[MACE-MPA-0 (machine-learned potential)] ordered Mo3Ga0.5Al0.5 [Pm-3] (remark: without LO-TO splitting): ω_max(Γ) = 318 cm-1
[DFT (PBE)] hexagonal La2O2S [P-3m1], +0.75% biaxial strain in the (0001) plane (remark: without LO-TO splitting): ω_max(Γ) = 397 cm-1
[DFT (PBEsol)] NbP (niobium phosphide) [I41md], +1.6% (001) biaxial strain, out-of-plane dimension fixed (remark: without LO-TO splitting): ω_max(Γ) = 379 cm-1; vs lab value: unstrained NbP (I41md): highest zone-centre phonon = 391 cm⁻¹ (single crystal, Raman at room temperature)
[MACE-MPA-0 (machine-learned potential)] ordered In0.5Ga0.5P [P3m1], +1.6% (0001) biaxial strain, out-of-plane dimension fixed (remark: without LO-TO splitting): ω_max(Γ) = 328 cm-1; vs lab value: unstrained In0.5Ga0.5P (alloy, F-43m): highest zone-centre phonon = 372 cm⁻¹ (infrared transmission)
[PET-MAD-S 1.6 (machine-learned potential)] wurtzite InAs [P63mc], +0.75% shear strain between [1-100] and [11-20] (remark: without LO-TO splitting): ω_max(Γ) = 211 cm-1; vs lab value: InAs (P63mc): highest zone-centre phonon = 217.2 cm⁻¹ (nanostructure, 78 K, Raman scattering)
[MACE-MPA-0 (machine-learned potential)] NaCl-type lutetium bismuthide, under uniaxial strain of +1.6% in the [111] direction (remark: without LO-TO splitting): ω_max(Γ) = 113 cm-1
[DFT (PBE)] ordered Sr0.5Ca0.5O [R-3m], under 4 GPa (remark: without LO-TO splitting): ω_max(Γ) = 455 cm-1
[DFT (PBE)] MgPb [P4/mmm], +3.6% (001) biaxial strain, out-of-plane dimension fixed (remark: without LO-TO splitting): ω_max(Γ) = 118 cm-1
[MACE-MPA-0 (machine-learned potential)] Ti2MoN3 [P-3m1] (remark: without LO-TO splitting): ω_max(Γ) = 494 cm-1
[DFT (PBEsol)] ordered PbSe0.5Te0.5 [R-3m] (remark: without LO-TO splitting): ω_max(Γ) = 123 cm-1
[EAM (force field)] CuAl3 [Pm-3m] (remark: without LO-TO splitting): ω_max(Γ) = 296 cm-1
[PBE+D3(BJ)] LiAlTe2 (lithium aluminum telluride) [R3m] (remark: without LO-TO splitting): ω_max(Γ) = 438 cm-1
[DFT (PBEsol)] Ce3TiO8 [C2/m] (remark: without LO-TO splitting): ω_max(Γ) = 572 cm-1
[MACE-MPA-0 (machine-learned potential)] ZrGeSi2N4O2 [P1] (remark: without LO-TO splitting): ω_max(Γ) = 887 cm-1
[MACE-MPA-0+D3(BJ) (machine-learned potential)] ordered InP0.375As0.625 [P2] (remark: without LO-TO splitting): ω_max(Γ) = 320 cm-1
[PBE+D3(BJ)] Ga4TeSeS2 [P3m1], +2% uniaxial strain along [1-100] (remark: without LO-TO splitting): ω_max(Γ) = 327 cm-1